MnFePtNi [Pmmm]
functional: DFT-PBEsol
formation enthalpy: -0.17 eV/atom

Suzuki-type Na₆CdCl₈
functional: PET-OMAD-S (machine-learned potential)
formation enthalpy: -1.70 eV/atom

HfTiO4 [R-3m]
functional: TPSS
remark: doubtful: it includes the strain energy of another functional's geometry
formation enthalpy: -3.18 eV/atom
experimental value: HfTiO4 (orthorhombic alpha-PbO2 type, disordered, Pbcn): formation enthalpy -2034 kJ/mol, or -3.513 eV/atom (powder, 298 K, oxide-melt solution calorimetry with tabulated oxide enthalpies)

Sr2ZrHfO6 [Amm2]
functional: DFT-PBEsol
formation enthalpy: -3.42 eV/atom